First-principles data

Q: What does LAK give for Ta (space group Im-3m) (+1% uniaxial strain along [001])?
A: The volume per atom is 19.1 Å3/atom.
In the lab, unstrained Ta (Im-3m) shows a volume of 18.06 Å³/atom (diffraction).

Task: estimate the DFT-HSE06 result for orthorhombic Cu<sub>3</sub>Ru<sub>5</sub> (space group Amm2, no. 38).
Answer: enthalpy of formation 0.35 eV/atom

Task: estimate the r2SCAN+rVV10 result for tetragonal CdMnSn (space group P4/nmm, no. 129) (remark: not the ground state).
Answer: enthalpy of formation -0.02 eV/atom

Task: estimate the DFT-HSE06 result for tetragonal beryllium monoxide (space group P4<sub>2</sub>/mnm, no. 136) (+2% equibiaxial strain in (110), other strain components zero).
Answer: calculated E<sub>g</sub> 8.61 eV
Experimentally, unstrained BeO (wurtzite, P63mc) has a band gap of 10.6 eV.

Task: estimate the DFT-PBEsol result for Mg3Cu2In (space group P4/mmm) (-1.5% biaxial strain in the (001) plane) (remark: doubtful: the k-mesh, or the interpolation on it, may be too coarse; without LO-TO splitting).
Answer: top zone-centre optical mode 265 cm^-1

Task: estimate the optPBE-vdW result for trigonal C<sub>2</sub>Ga<sub>2</sub>Mn<sub>3</sub>V (space group P3m1, no. 156).
Answer: enthalpy of formation -0.27 eV/atom

Task: estimate the DFT-r2SCAN result for Al3PAsSb (space group C222).
Answer: hole conductivity effective mass (directional harmonic mean) 0.272 m_e

Q: What does PET-OMat-S+D3(BJ) (machine-learned potential) give for rhombohedral K<sub>2</sub>O<sub>8</sub>PbSe<sub>2</sub> (space group R-3m, no. 166) (-2.4% (11-20) biaxial strain)?
A: The strain energy is 4.681 meV atom⁻¹ and the mean in-plane stress σ<sub>∥</sub> (positive = tensile) is -2.021 GPa.

Task: estimate the DFT-HSE06 result for LaW2Al4 (space group I4/mmm).
Answer: calculated E<sub>g</sub> 0.00 eV

Task: estimate the DFT-HSE06 result for MgCrCl6 (space group R-3).
Answer: single-crystal elastic constant C44 23.32 GPa, largest on-site spin moment 2.196 Bohr magnetons, ν<sub>H</sub> 0.217, longitudinal sound speed in the polycrystalline material 4.466 km s⁻¹, polycrystalline transverse sound velocity 2.685 km s⁻¹ and elastic-constant Debye temperature T<sub>D</sub> 315.5 K

Task: estimate the r2SCAN-L result for tetragonal HfInTiZn (space group P4mm, no. 99).
Answer: DOS within ~0.2 eV of E<sub>F</sub> 0.989 states/eV per atom and Fermi velocity averaged over the Fermi surface 2.531 10⁵ m/s

Q: What does DFT-PBEsol give for monoclinic GaLa<sub>4</sub>PS<sub>2</sub> (space group P2/m, no. 10)?
A: The B<sub>0</sub> is 73 GPa.

Task: estimate the DFT-r2SCAN result for trigonal Al<sub>4</sub>As<sub>6</sub>BIn (space group P3m1, no. 156).
Answer: cell parameter a 3.975 angstrom, unit-cell edge length c 19.57 angstrom, ρ 4.235 g cm⁻³ and average nearest-neighbor distance ⟨d<sub>NN</sub>⟩ 2.382 angstrom

Q: What does DFT-PBEsol give for hexagonal Ag<sub>5</sub>In (space group P-62m, no. 189)?
A: The B<sub>0</sub> is 110 GPa.

Task: estimate the HSE06+D3 result for monoclinic Cl<sub>4</sub>LiY (space group C2/m, no. 12) (ε_[010] = +2%, uniaxial).
Answer: calculated E<sub>g</sub> 5.24 eV

Q: What does DFT-PBEsol give for CaZrN2 (space group R-3m)?
A: The calculated E<sub>g</sub> is 0.36 eV.